DFT results

CuCdGaS3 (Cm), Mn on Cu's site / DD-RSH-CAM (remark: further charges may be stable) / E(+2/+1) - E_VBM 1.00 eV / E_CBM - E(+2/+1) 1.01 eV
kieserite-type CoSO4·H2O, at 300 K / r²SCAN+U / frequency at 50% cumulative lattice thermal conductivity for 100 nm grains 80 1/cm
gypsum (CaSO4·2H2O), hole transport / HSE06 + spin-orbit coupling (remark: The holes are so heavy that they may hop rather than move in bands, which the calculation assumes) / Seebeck coefficient at room temperature and a carrier concentration of 1e+18 cm⁻³ 814 μV K⁻¹ / Seebeck coefficient at room temperature and a carrier concentration of 1e+19 cm⁻³ 616 μV K⁻¹ / Seebeck coefficient at room temperature and a carrier concentration of 1e+20 cm⁻³ 417 μV K⁻¹ / Seebeck coefficient at room temperature and a carrier concentration of 1e+21 cm⁻³ 219 μV K⁻¹
UB12 (Fm-3m) / r²SCAN / CIE 1976 a* coordinate -1
tetragonal MoO2(001) covered by NbAs(001) / r²SCAN+rVV10 (remark: the work of separation and contact potential missed their lab checks) / interface separation energy 2.43 J/m² / work function of NbAs minus that of MoO2 0.20 eV
In0.4375Al0.5625P/Hg0.0625Zn0.9375S0.6875Te0.3125 on GaAs(110) / HSE06 + spin-orbit coupling (remark: this method failed a lab check: barrier for electrons) / conduction band discontinuity ΔE_c (positive if higher in Hg0.0625Zn0.9375S0.6875Te0.3125) -0.201 eV
La2Au2Bi (P4/mbm) / r²SCAN+rVV10 / abs(C_Q) for Au 154 MHz / highest nuclear quadrupole resonance frequency of gold 87.4 MHz
ZrVFe (Amm2) / r²SCAN + spin-orbit coupling / magneto-crystalline anisotropy energy density K_MCA 0.65 MJ/m³ / MAE 0.13 meV per magnetic atom
LaPtAl11 (C2/m) / r²SCAN / lanthanum electric field gradient (EFG) asymmetry parameter 0.46 / principal EFG component V_zz at the Pt site 2.50 ×10²¹ V/m² / platinum electric field gradient (EFG) asymmetry parameter 0.92
CaRhIrP2 (P3221), Mössbauer hyperfine parameters of 193Ir / r²SCAN / ΔE_Q(Ir) 2.34 mm/s / principal EFG component V_zz at the Ir site 14.6 ×10²¹ V/m² / iridium electric field gradient (EFG) asymmetry parameter 0.51
ZnIn2SnP4 (I-42m), interstitial H / HSE06 / E(+1/−1) - E_VBM 1.22 eV / E_CBM - E(+1/−1) 0.23 eV
HfCrAs2 (P-3m1) / r²SCAN + spin-orbit coupling / m_orb(Cr) for M ∥ a -0.003 μ_B
SrNiN (P4/mmm) / r²SCAN / shortest Ni–N bond length 1.76 angstrom / shortest Sr–N bond length 2.70 angstrom
orthorhombic Sr2Si / r²SCAN + spin-orbit coupling (remark: The undoped crystal's own electrons and holes change the coefficient by 10 μV/K or more up to 10¹⁸ per cm³ at 600 K and up to 10¹⁹ at 900 K, and the second set's often at heavier doping and lower temperature too. Those values, of which some even have their sign reversed, hang on the gap, and on giving electrons and holes the same relaxation time. r2SCAN usually makes a gap too narrow) / intrinsic a-axis thermopower at room temperature -157 μV K⁻¹ / intrinsic b-axis thermopower at room temperature -383 μV K⁻¹
CuCl(100) deposited on ZnGeP2(100), lattice match 2 / r²SCAN+rVV10 with HSE06 band edges (remark: this method missed its lab check) / valence band discontinuity ΔE_v (positive if higher in CuCl) -0.39 eV / conduction band discontinuity ΔE_c (positive if higher in CuCl) 0.11 eV
Rh2PtSn2 (Cmc21) / r²SCAN / principal EFG component V_zz at the Pt site -11.6 ×10²¹ V/m² / platinum electric field gradient (EFG) asymmetry parameter 0.39
TlCe2Se6 (Immm) / r²SCAN+rVV10 / Bader volume averaged over Tl sites 30.9 Å³ / Bader volume averaged over Ce sites 19.4 Å³ / Bader volume averaged over Se sites 30.7 Å³
GdHS (P-6m2) / r²SCAN + spin-orbit coupling / magneto-crystalline anisotropy energy density K_MCA 0.047 MJ/m³ / MAE 0.014 meV per magnetic atom
C3H11AlOSi (C2/c), hole transport / HSE06 + spin-orbit coupling / Seebeck coefficient at room temperature and a carrier concentration of 1e+21 cm⁻³ 131 μV K⁻¹
Cs2AuCl (Cmcm), Mössbauer hyperfine parameters of 197Au / r²SCAN+rVV10 / ΔE_Q(Au) 2.02 mm/s / principal EFG component V_zz at the Au site 18.5 ×10²¹ V/m² / gold electric field gradient (EFG) asymmetry parameter 0.41
Hf2ZrIr2CuAl3 (Amm2) / r²SCAN / principal EFG component V_zz at the Hf site 21.0 ×10²¹ V/m² / hafnium electric field gradient (EFG) asymmetry parameter 0.19 / abs(C_Q) for Hf 1712 MHz / highest nuclear quadrupole resonance frequency of hafnium 366 MHz
Tl8HgO4 (C2/m) / r²SCAN+rVV10 / principal EFG component V_zz at the Hg site -5.46 ×10²¹ V/m² / mercury electric field gradient (EFG) asymmetry parameter 0.53 / abs(C_Q) for Hg 51.1 MHz / highest nuclear quadrupole resonance frequency of mercury 26.7 MHz
rhombohedral GeTe / r²SCAN+rVV10, Reuss's bound, as under hydrostatic pressure / bulk modulus B 34 GPa [experiment: bulk modulus 36.7 GPa (resonant ultrasound spectroscopy at room temperature)]
SrMnIrP2 (I-4m2) / r²SCAN / abs(C_Q) for Mn 12.8 MHz / highest nuclear quadrupole resonance frequency of manganese 3.85 MHz / principal EFG component V_zz at the Ir site 16.4 ×10²¹ V/m² / iridium electric field gradient (EFG) asymmetry parameter 0.00 / abs(C_Q) for Ir 324 MHz / highest nuclear quadrupole resonance frequency of iridium 162 MHz
Bi3AsS3 (P21/m), electrons in the conduction band / HSE06 + spin-orbit coupling / maximum power factor per unit relaxation time (PF/τ) for Seebeck magnitudes ≥ 100 μV/K at 600 K 19 ×10¹⁰ W/(m K² s)
Dy2OS2 (P21/c), S-site N, site 4e at 0.42 0.22 0.47, in the growth that favours it most / r²SCAN with HSE06 band edges / formation energy at the VBM for charge state +2 0.59 eV
Lu2OsPd (P4/mmm) / r²SCAN / abs(C_Q) for Os 280 MHz / highest nuclear quadrupole resonance frequency of osmium 140 MHz
Ba2In2O5(100) covered by Co2AlSi2(01-11) / r²SCAN+rVV10 / interfacial dipole 0.07 eV
Ge7Si25 (P1) / HSE06 + spin-orbit coupling / smallest eigenvalue of the σ/τ tensor at zero doping and 900 K 0.020 ×10¹⁸ per Ω m s
Nb2VPd9 (P4/mmm) / r²SCAN / abs(C_Q) for V 2.00 MHz / highest nuclear quadrupole resonance frequency of vanadium 0.429 MHz
V2CrMn (P4/mmm) / r²SCAN + spin-orbit coupling / magneto-crystalline anisotropy energy density K_MCA -0.0095 MJ/m³ / MAE -0.0008 meV per magnetic atom
tsumoite (BiTe), hole transport / HSE06 + spin-orbit coupling / max. power factor/τ (T = 300 K) 5.1 ×10¹⁰ W/(m K² s) / max. power factor/τ (T = 600 K) 4.1 ×10¹⁰ W/(m K² s) / max. power factor/τ (T = 900 K) 2.3 ×10¹⁰ W/(m K² s)